As measured, HfO2 (phase not stated) has a band gap of 5.8 eV (approximate). We ran HSE06 on rutile HfO<sub>2</sub> and found that its theoretical band gap is 5.66 eV.
We ran G0W0 with spin-orbit coupling on Ag2AlBS4 (I-4) and found that its theoretical band gap is 3.41 eV.
In experiments on GaAlO3 (alloy, R-3c), the band gap is 6.45 eV (film, XPS energy-loss onset). We ran DD-r²SCANH with spin-orbit coupling on monoclinic GaAlO<sub>3</sub> and found that its theoretical band gap is 6.83 eV.
We ran HSE06 on Ba<sub>4</sub>Au<sub>7</sub>(BF<sub>4</sub>)F<sub>28</sub> (No. 1) and found that its theoretical band gap is 4.71 eV.
When KNa3Li12Si4O16 (I4/m) is calculated with DD-r²SCANH, the theoretical band gap is 9.08 eV.
When ordered Hg<sub>0.25</sub>Zn<sub>0.75</sub>S (No. 215) is calculated with DD-r²SCANH with spin-orbit coupling, the theoretical band gap is 2.78 eV.
When ordered PbZr<sub>0.8</sub>Ti<sub>0.2</sub>O<sub>3</sub> (No. 8) is calculated with r²SCAN+rVV10, the theoretical band gap is 3.26 eV.
We ran HSE06 on Ca3MoN4 (Pmn21) and found that its theoretical band gap is 3.75 eV.
Experimentally, In2S3 (I41/amd) has a band gap of 2.0 eV (β, direct). We ran DD-RSH-CAM with spin-orbit coupling on beta-In<sub>2</sub>S<sub>3</sub> and found that its theoretical band gap is 2.25 eV.
We ran r²SCAN+rVV10 on KTa(PO<sub>4</sub>)<sub>2</sub> (No. 12) and found that its theoretical band gap is 3.89 eV.
When CaTeO4 (Pbcn) is calculated with HSE06, the theoretical band gap is 4.41 eV.
When SbPO<sub>4</sub> (No. 11) is calculated with HSE06, the theoretical band gap is 5.46 eV.
We ran HSE06 on the nickel vanadium oxide Ni<sub>2</sub>V<sub>4</sub>O<sub>9</sub> (No. 9) and found that its theoretical band gap is 1.13 eV.
We ran r²SCANh on Pb<sub>16</sub>Ti<sub>7</sub>GeO<sub>32</sub> (No. 8) and found that its theoretical band gap is 3.65 eV.
We ran HSE06 on Y16BC7S8 (P-1) and found that its theoretical band gap is 0.11 eV.
Measurements on Ga1.5Al0.5O3 (alloy, monoclinic beta, C2/m) find a band gap of 5.15 eV (film, XPS energy loss onset). When ordered Ga<sub>1.5</sub>Al<sub>0.5</sub>O<sub>3</sub> (No. 148) is calculated with HSE06, the theoretical band gap is 4.86 eV.
When the zinc gallium aluminum selenide ZnGaAlSe<sub>4</sub> (No. 82) is calculated with an optimally tuned hybrid with spin-orbit coupling, the theoretical band gap is 3.42 eV.
As measured, Ag2CdSiS4 (Pmn21) has a band gap of 2.56 eV (powder, diffuse reflectance). We ran DD-r²SCANH with spin-orbit coupling on Ag<sub>2</sub>CdSiS<sub>4</sub> (No. 31) and found that its theoretical band gap is 2.64 eV.
When Cu<sub>2</sub>CdSiSe<sub>4</sub> (No. 121) is calculated with HSE06, the theoretical band gap is 1.52 eV.
When the magnesium tantalum oxide Mg<sub>5</sub>Ta<sub>4</sub>O<sub>15</sub> (No. 165) is calculated with HSE06, the theoretical band gap is 4.31 eV.
When the potassium dysprosium copper selenide K<sub>2</sub>Dy<sub>4</sub>Cu<sub>4</sub>Se<sub>9</sub> (No. 12) is calculated with HSE06 (remark: 4f levels left out), the theoretical band gap is 1.55 eV.
We ran DD-RSH-CAM with spin-orbit coupling on NaSrBO3 (P21/c) and found that its theoretical band gap is 7.97 eV.
We ran HSE06 on the calcium nickel manganese oxide Ca<sub>7</sub>Ni<sub>12</sub>MnO<sub>32</sub> (No. 8) and found that its theoretical band gap is 1.88 eV.
We ran r2SCAN on double perovskite strontium copper tellurate and found that its theoretical band gap is 1.16 eV.
In the lab, Ga2O3 (α, corundum, R-3c) shows a band gap of 5.1 eV. We ran r2SCAN on alpha-Ga<sub>2</sub>O<sub>3</sub> (No. 167) (spin polarization neglected) and found that its theoretical band gap is 3.55 eV.
When the erbium aluminum telluride Er<sub>2</sub>AlTe (No. 63) is calculated with HSE06 (remark: 4f levels left out), the theoretical band gap is 0.00 eV.
When Cu2CoO3 (Pmmn) is measured, the band gap is 1.34 eV (nanostructure, diffuse reflectance). When the copper cobalt oxide Cu<sub>2</sub>CoO<sub>3</sub> (No. 59) is calculated with r2SCAN, the theoretical band gap is 0.79 eV.
When intermetallic RaCaNi (No. 11) is calculated with r²SCAN+rVV10, the theoretical band gap is 0.00 eV.
When α-CuV2O6 (P-1) is calculated with HSE06, the theoretical band gap is 3.17 eV.
We ran HSE06 on Cu5Ga9Se16 (P-4m2) and found that its theoretical band gap is 1.15 eV.
We ran evGW0 on ordered Mg<sub>0.4</sub>Cd<sub>0.6</sub>Se (No. 119) and found that its theoretical band gap is 2.83 eV.
We ran r2SCAN on Sr<sub>5</sub>Si<sub>2</sub>N<sub>6</sub> (No. 15) and found that its theoretical band gap is 1.83 eV.